Simulation summary

K2NaSbO4 (I-4) | PBEsol | energy of formation: -1.59 eV per atom
ordered CuS0.5Te0.5 (I-42d, no. 122) | PBEsol | energy of formation: -0.11 eV per atom
ordered Rb2Cd0.5Zn0.5Sn (C2/m, no. 12) | PET-OMAD-S (machine-learned potential) | energy of formation: -0.17 eV per atom
trigonal LuH3 | BEEF-vdW | energy of formation: -0.52 eV per atom
Li4Sr2AsPH2 (Amm2) | r2SCAN | energy of formation: -0.87 eV per atom
Br2 O4 Pb1 Sn2 Te1 (Amm2, no. 38) | MS2 (remark: doubtful: it includes the strain energy of another functional's geometry) | energy of formation: -1.21 eV per atom
gallium telluride Ga2Te5 (C2/m, no. 12), free-standing 2D crystal, 1L | r2SCAN+D4 | energy of formation: -0.21 eV per atom
indium gold antimonide InAu3Sb (Pmmn, no. 59) | r2SCAN | energy of formation: -0.10 eV per atom
ordered Ni2Ge0.5Si0.5 (Pmn21, no. 31) | BLYP (remark: doubtful: it includes the strain energy of another functional's geometry) | energy of formation: -0.16 eV per atom
intermetallic CaPt2Ga2 (I4/mmm, no. 139) | optB88-vdW (remark: doubtful: it includes the strain energy of another functional's geometry) | energy of formation: -0.83 eV per atom
intermetallic Li3SmBi2 (P-3m1, no. 164) | PBEsol | energy of formation: -0.70 eV per atom
SrScPt2Ga2 (P-3m1) | PET-OMat-S (machine-learned potential) | energy of formation: -0.95 eV per atom
CsPbI3 (Cmcm) | LDA | energy of formation: -1.34 eV per atom [expt.: CsPbI3 (Pnma): formation enthalpy -538.9 kJ/mol (solution calorimetry in DMSO)]
Ag1 I2 In4 Li1 Se6 (P1, no. 1) | PET-MAD-S 1.6 (machine-learned potential) | energy of formation: -0.77 eV per atom
vanadium tungsten cobalt germanide V3WCo4Ge4 (Pm, no. 6) | r2SCAN | energy of formation: -0.17 eV per atom
Sb2 Se6 Sn3 (P-31m, no. 162) | r2SCAN | energy of formation: -0.28 eV per atom